Formula	Symmetry	System	experiment	Functional	Remark	Result
orthorhombic Sc₂Co₂Zn	Immm	(100) facet, 9.8-Å-thick slab	-	vdW-DF2	-	D(E) averaged from about 0.2 eV below to about 0.2 eV above E_F 0.741 states/eV per atom
monoclinic Hf₂S₃Te	Pm	-	-	rVV10	without LO-TO splitting	maximum zone-center phonon frequency (no LO-TO splitting) 306 cm^-1
cubic LiPd₂	Fd-3m	neutral vacant Li site (Va_Li), 24-site supercell	-	PBEsol+DMFT	-	largest lasting magnetic moment of any d shell in the paramagnetic regime 0.051 μB; largest instantaneous d-shell magnetic moment 0.677 μB
monoclinic NaSbS2	C2/c	(001) surface, 11.3 Å film	-	DFT (PBEsol)	-	VBM depth below vacuum 4.63 eV
monoclinic Pt₅Sn	C2/m	(100) facet, 12.5-Å-thick slab	-	r2SCAN meta-GGA	-	surface formation energy 1.81 J/m²
CaIrO3-type magnesium metagermanate	-	-	MgGeO3 (Pbca): optical gap = 5.68 eV (polycrystal, 295 K, diffuse reflectance)	GW (G0W0 from r2SCAN)	-	theoretical largest E_g near the Fermi energy 5.490 eV; theoretical E_LUMO − E_HOMO 5.490 eV
tetragonal WFePt₂	P4/mmm	(110) facet, 7.7-Å-thick slab	-	HSE06 hybrid DFT	doubtful: it includes the strain energy of another functional's geometry	surface formation energy 2.67 J/m²
monoclinic Li₂RaGeTeSe₃	Cm	-	-	r2SCAN meta-GGA	-	conduction-band effective mass 0.41 m0
cubic SrCa₃Pt	Pm-3m	neutral Sr antisite on the Ca site (Sr_Ca), 40-atom supercell, elemental reference states	-	r2SCAN meta-GGA	-	energy of formation 0.16 eV
Ga2Al3BSb2As4	Cm	-	-	DFT (PBEsol)	-	ΔE_f -0.09 eV atom⁻¹
monoclinic Cu₂CoSiO₅	C2/m	-	-	r2SCAN meta-GGA	-	lattice parameter along the a axis 9.452 Å; unit-cell parameter b 6.216 Å; lattice parameter c 7.912 Å
BiAs3Se6	P21/m	(010) surface, 7.7 Å film	-	HISS+SOC	-	conduction band minimum below the vacuum level 4.78 eV